DFT results

When Sn substituting for Al (next to 2 P and 2 Sb) in In2Al2AsPSb2 (Pmm2) (25% Sn) is calculated with PW91, the calculated gap between filled and empty levels is 0.000 eV.
When Vac_Se⁰ (next to 3 Mo) in WMoSe4 (P-6m2) (referenced to the elemental phases, 24 atoms per supercell, biaxial ε_∥ = -1.2% in (0001)) is calculated with PET-OMat-S+D3(BJ) (machine-learned potential), the defect formation energy is 3.20 eV.
We ran GGA-PBEsol on CuPt-ordered Ga2PAs (R3m) and found that its volume is 21.3 Å³/atom.
When a sheet of AlPN2 (C2/m) (2-layer-thick film) is calculated with PBE0@PBE, the ionization energy is 6.68 eV.
We ran LDA on Rb2N2O3SeS2 (Pm) (remark: doubtful: it includes the strain energy of another functional's geometry) and found that its energy of mixing from Rb2N2O3S3 and Rb2N2O3Se3 in the Pm structure is 15.55 meV/atom.
When a sheet of Al5GaTe3Se3 is calculated with HSE06@PBE (remark: doubtful), the electron affinity is 3.28 eV.
We ran r²SCAN on Al_Si (site 2 of 3) in WSiC2 (P3m1) (1/12 substitution) and found that its substitution energy is -0.04 eV.
When a (11-20) slab of γ-MoC (P-6m2) (7.3 Å thin film) is calculated with GGA-PBE, the mean distance to the nearest neighbour is 2.115 Å, the distance between the film's outermost nuclei is 5.643 Å and the shortest distance between two atoms is 2.030 Å.
We ran WC on a sheet of HfZrP2I2 and found that its ionization energy is 5.49 eV.
We ran r²SCAN on Al2InGaN4 (Cm) and found that its hole mass (harmonic mean over directions) is 0.619 m_e, its highest zone-centre vibration of the computed cell is 727.2 cm⁻¹ and its energy of mixing from In3GaN4 and Al3GaN4 in the Cm structure is 53.51 meV/atom.
We ran GGA-PBE on Mg_Ta⁰ (site 1 of 2) in MgHfTa2O8 (C2) (24-atom simulation cell) and found that its mean outward shift of the defect site's first shell of neighbours is 0.159 Å and its largest shift of a host atom is 0.198 Å.
When the (001) surface of Zr (Fm-3m) (11.3 Å film) is calculated with GGA-PBE, the work function is 3.83 eV. In experiments on Zr (P63/mmc), the work function is 4.05 eV (photoelectric measurement).